Simulation summary

According to PBE+D4, Mg4AgAu3 intermetallic (space group Im-3m, No. 229) has a density of states within about 0.4 eV of the Fermi level of 0.277 states/eV per atom and an energy of mixing from MgAu and MgAg in the Pm-3m structure of -3.619 meV/atom.
According to r²SCAN, Si on the Ge site (Si_Ge) in IrPdGe (iridium palladium germanide) (space group P4/nmm, No. 129) (1 in 8) has a substitution energy of -0.90 eV.
According to r²SCAN, the neutral Ga vacancy (V_Ga) in A15 Nb3Ga (32-atom cell) has a mean outward shift of the defect site's first shell of neighbours of -0.015 Å and a largest shift of a host atom of 0.143 Å.
At the B3LYP level, ordered W0.5Mo0.5Se1.5Te0.5 (space group P3m1, No. 156) shows a calculated widest gap near the Fermi level of 1.530 eV and a calculated gap between filled and empty levels of 1.530 eV.
At the LDA (VWN) level, a (010)-oriented film of WGeSi (about 8 Å thick ({001} on the underlying tetragonal axes)) shows a density of states within about 0.2 eV of the Fermi level of 0.596 states/eV per atom.
According to GGA-PBEsol, Na2PdH4 (space group I4/mmm) has an energy of formation of -0.26 eV/atom.
At the GGA-PBE level, the (110) surface of NiH (space group Fm-3m) (21.1 Å film) (remark: doubtful) shows a density of states within about 0.2 eV of the Fermi level of 0.485 states/eV per atom.
As measured, CdTe (F-43m) has an ionisation energy of 5.7 eV. At the PBE0@PBE level, the (11-20) surface of wurtzite CdTe (space group P63mc, No. 186) (9.2 Å film) shows an ionization energy of 6.24 eV.
According to GGA-PBEsol, MoPtNi intermetallic (space group Imm2, No. 44) has a lattice constant a of 2.696 Å, a lattice constant b of 3.756 Å, a lattice constant c of 7.983 Å, a density of 14.37 g/cm³, a mean distance to the nearest neighbour of 2.620 Å and a shortest distance between two atoms of 2.613 Å.
In the lab, HfO2 (phase not stated) shows a band gap of 5.8 eV. According to PBE+D3(BJ), HfO2 (hafnium oxide) (space group P-3m1, No. 164) has a calculated band gap of 4.55 eV.
According to GGA-PBE, a neutral Se vacancy (next to 3 Sb) in GeSb2Se2Te2 (space group R3m) (28-atom cell, from the pure elements) (remark: doubtful: it includes the strain energy of another functional's geometry) has a defect formation energy of 1.30 eV.
At the PBEsol+D3(BJ) level, the (001) surface of CaO (calcium oxide) (19.4 Å film) shows an ionization energy of 4.14 eV.
Experimentally, SnSe (alpha phase monolayer, staggered black-phosphorus type, Pnma) has a band gap of 2.12 eV (monolayer, film, 4.2 K, scanning tunneling spectroscopy). At the DFT-LDA level, a sheet of α-SnSe (space group Pnma) (3 layers) (remark: doubtful) shows a calculated band gap of 0.69 eV.
At the revPBE+D3(BJ) level, a sheet of BiSbTe3 shows a calculated band gap of 0.76 eV.
According to AM05, Al2InB3SbAs5 (space group Cm, No. 8) (remark: doubtful: it includes the strain energy of another functional's geometry) has an energy of formation of 0.12 eV/atom.
According to LAK, Zn on the Ga site (Zn_Ga) in PtGa2 intermetallic (space group I4/mmm, No. 139) (under -0.8% of biaxial strain in the (001) plane, 25% Zn) has a density of states within about 0.4 eV of the Fermi level of 0.351 states/eV per atom.
At the GGA-PBE level, the (001) surface of RhGe (rhodium germanide) (space group Pnma, No. 62) (9.7 Å film) shows a work function of 4.45 eV.
At the DFT-LDA level, a neutral Cs vacancy in Cs2ClBr (space group P4/mmm) (32-atom cell) (remark: doubtful: the moment doesn't fit the electron count, so bands are partly filled on this k-mesh) shows a net spin moment of the cell of 0.518 μB and a largest spin moment on one atom of 0.041 μB.
At the WC level, double perovskite LiSr2ReO6 (space group I4/m, No. 87) (remark: doubtful: it includes the strain energy of another functional's geometry) shows an energy of formation of -2.44 eV/atom.
According to PBE+D3(BJ), the (100) surface of ZnSnO3 (zinc tin oxide) (space group C2/m, No. 12) (19.0 Å film) has an ionization energy of 6.07 eV.
At the GGA-PBEsol level, a two-dimensional crystal of Sb3Ga3Se6TeS2 (remark: doubtful) shows an electron affinity of 4.55 eV.
As measured, AlSb (F-43m) has a bulk modulus of 58.2 GPa (zincblende). At the PET-OMAD-S+D3(BJ) (machine-learned potential) level, AlSb (aluminum antimonide) shows a bulk modulus of 56 GPa.
At the GGA-PBEsol level, GaAlO3 (space group R3m) shows a volume of 9.6 Å³/atom.
At the PET-OMAD-S+D3(BJ) (machine-learned potential) level, a two-dimensional crystal of Hf2ZrS3Se3 (space group Cm, No. 8) (1 layer) shows an energy of formation of -1.35 eV/atom.